Computed values

crystal  space group  system  functional  volume per atom [Å^3/atom]  experimental value
pyrite-type RuS2  Pa-3  at 6 GPa  DFT (r2SCAN)  14.4  RuS2 (Pa-3) at ambient pressure: volume = 14.72 Å³/atom (diffraction)
Ta2W3  Fmmm, No. 69  -2% strain applied along the [100] axis  DFT (PBEsol)  16.3  -
Ba2O6PbZr  Fm-3m, No. 225  (111) in-plane biaxial strain of +2%  MACE-MPA-0 (machine-learned potential)  16.3  -
Ga2O3  P-3m1, No. 164  -  DFT (PBE)  11.8  Ga2O3 (C2/m): volume = 10.44 Å³/atom (273 K, diffraction)
Cd3Hg3S5Se  P3m1, No. 156  (0001) in-plane biaxial strain of -3%  DFT (r2SCAN)  25.5  -
NaCl-type CdTe  -  -2.25% strain applied along the [110] axis  DFT (PBEsol)  26.9  unstrained CdTe (F-43m): volume = 34.01 Å³/atom (diffraction)
GeO4Si  P2_1/c, No. 14  -  DFT (PBEsol)  8.6  -
Mg2CuGeO4  Cm  -  DFT (PBE)  10.7  -